Formula; Space group; experimental value; Theory; Formation energy [eV per atom]
Ca3BiClBr2; P4/mmm; -; SevenNet-0+D3(BJ) (machine-learned potential); -1.79
kesterite Cu2ZnSnSe4; -; formation enthalpy -392 kJ/mol, or -0.5079 eV/atom (calorimetry of direct synthesis from the elements); SG4; -0.35